DFT results

Nb$_2$WMo$_3$ [Cmmm, #65], (010) surface plane, 20.2 Å thick film; DFT (PBEsol); calculated band gap E$_g$ 0.00 eV
CuAlBr$_4$ [C2, #5]; GW (G0W0 from HSE06); calculated band gap E$_g$ 4.93 eV [experiment: CuAlBr4 (P-42c): optical gap = 4.39 eV (powder, diffuse reflectance onset)]
Al5NAs4 [Cm], (010) surface, 5.8 Å film; HISS; calculated band gap E$_g$ 1.38 eV
Fe3IrAl4 [P4/mmm]; PBEsol+DMFT; calculated band gap E$_g$ 0.00 eV
ZnCo$_3$Te$_4$O$_{12}$ [P$\bar{1}$, #2]; hybrid DFT (HSE06) (remark: not the ground state); calculated band gap E$_g$ 3.79 eV
Ba$_5$Sr$_4$Mg [P4/mmm, #123], (110) surface plane, 12.3 Å thick film; DFT (r2SCAN); calculated band gap E$_g$ 0.00 eV
Au$_3$Ag$_2$In$_2$ [C2/m, #12], (100) surface plane, 9.2 Å thick film; DFT (LDA); calculated band gap E$_g$ 0.00 eV
TaPd6Cu5 [Cmmm]; hybrid DFT (HSE06); calculated band gap E$_g$ 0.00 eV
BaVS3 [Cmc21], (110) surface, 23.0 Å film; HISS (remark: doubtful); calculated band gap E$_g$ 0.59 eV
zircon-type ScVO$_4$ [I4$_1$/amd, #141], (110) surface plane, 4.8 Å thick film; GW (G0W0 from PBE); calculated band gap E$_g$ 5.88 eV [experiment: bulk ScVO4 (I41/amd): optical gap = 3.49 eV (77 K, lowest band of the luminescence excitation spectrum)]
ZrMoO$_4$ [I4$_1$/amd, #141], (110) surface plane, 7.0 Å thick film; HISS; calculated band gap E$_g$ 3.47 eV
HfZr$_3$Sb$_2$P$_2$ [P3m1, #156]; DFT (r2SCAN); calculated band gap E$_g$ 0.00 eV
TaCu [P4/nmm, #129], (001) surface plane, 15.1 Å thick film; AM05; calculated band gap E$_g$ 0.00 eV
La$_3$Pd$_2$NiSn$_3$ [P$\bar{6}$2m, #189]; DFT (r2SCAN); calculated band gap E$_g$ 0.00 eV
HfZrS$_2$Se$_2$ [Pm, #6], free-standing 2D crystal, number of layers: 2; GLLB-SC; calculated band gap E$_g$ 1.55 eV
LiFeSnPbO6 [R3]; LDA+U (remark: doubtful: the result may owe much to the strain of another method's geometry); calculated band gap E$_g$ 0.00 eV
Mn$_3$Pd$_7$ [C2/m, #12]; hybrid DFT (HSE06) (remark: not the ground state); calculated band gap E$_g$ 0.00 eV
MgAgSn [I4/mmm]; hybrid DFT (HSE06); calculated band gap E$_g$ 0.00 eV
Pb$_2$RuBiO$_6$, (001)-oriented film, thickness: approx. 8 Å, indexing: ordered cell, substitution: Sn for outermost Pb; hybrid DFT (HSE06) (remark: doubtful); calculated band gap E$_g$ 1.23 eV
AgCd$_2$AlO$_4$ [I$\bar{4}$2m, #121], (100) surface plane, 10.1 Å thick film; HSE12s; calculated band gap E$_g$ 1.80 eV
Pt$_8$Te [I4/mmm, #139]; hybrid DFT (HSE06); calculated band gap E$_g$ 0.00 eV
Pt$_3$TeSe$_4$S [Cm, #8]; r2SCAN+D3(BJ); calculated band gap E$_g$ 0.00 eV
Sr$_3$SSe$_2$ [Immm, #71], (010) surface plane, 6.1 Å thick film; GW (G0W0 from r2SCAN); calculated band gap E$_g$ 4.73 eV
Ca$_2$HgBr$_6$ [C2/m, #12], free-standing 2D crystal, number of layers: 2; r2SCAN+D3(BJ)-ATM; calculated band gap E$_g$ 2.61 eV